{"compound": "Pt2Mo-type MoNi2", "method": "r2SCAN", "bulk modulus B [GPa]": 257}
{"compound": "MgZr5N6", "space_group": "C2/m", "method": "r2SCAN", "bulk modulus B [GPa]": 245}
{"compound": "Ca3La2Sb3O14", "space_group": "C2/m", "method": "r2SCAN", "bulk modulus B [GPa]": 141}
{"compound": "Al2Sn4O11", "space_group": "P-1", "method": "r2SCAN+rVV10", "bulk modulus B [GPa]": 157}
{"compound": "Nd2GaSe", "space_group": "Cmcm", "method": "r2SCAN+rVV10", "bulk modulus B [GPa]": 73}
{"compound": "Ba4Sc3O10", "space_group": "I4/mmm", "method": "r2SCAN", "bulk modulus B [GPa]": 111}
{"compound": "Ho4PdZn3", "space_group": "P4/mmm", "method": "r2SCAN", "bulk modulus B [GPa]": 75}
{"compound": "Cd2Pd3O8", "space_group": "C2/m", "method": "r2SCAN+U", "bulk modulus B [GPa]": 137}
{"compound": "Mg2In2Se5", "space_group": "P-3m1", "method": "r2SCAN+rVV10", "bulk modulus B [GPa]": 38}
{"compound": "Li2SrSiO4", "space_group": "P3121", "method": "r2SCAN+rVV10", "bulk modulus B [GPa]": 100}
{"compound": "Co7Ge", "space_group": "Cmmm", "method": "r2SCAN", "bulk modulus B [GPa]": 192}
{"compound": "kagome Fe3Sn2", "method": "r2SCAN", "bulk modulus B [GPa]": 81}
{"compound": "Ta4SeS", "space_group": "P4mm", "method": "r2SCAN+rVV10", "bulk modulus B [GPa]": 92}
{"compound": "Tl3SiTe3", "space_group": "P-1", "method": "r2SCAN+rVV10", "bulk modulus B [GPa]": 21}
{"compound": "ScTa4C4", "space_group": "C2/m", "method": "r2SCAN", "bulk modulus B [GPa]": 254}
{"compound": "HfTe3", "space_group": "P21/m", "measured": "bulk modulus 45.3 GPa (295 K, high-pressure synchrotron powder diffraction)", "method": "r2SCAN+D4", "bulk modulus B [GPa]": 31}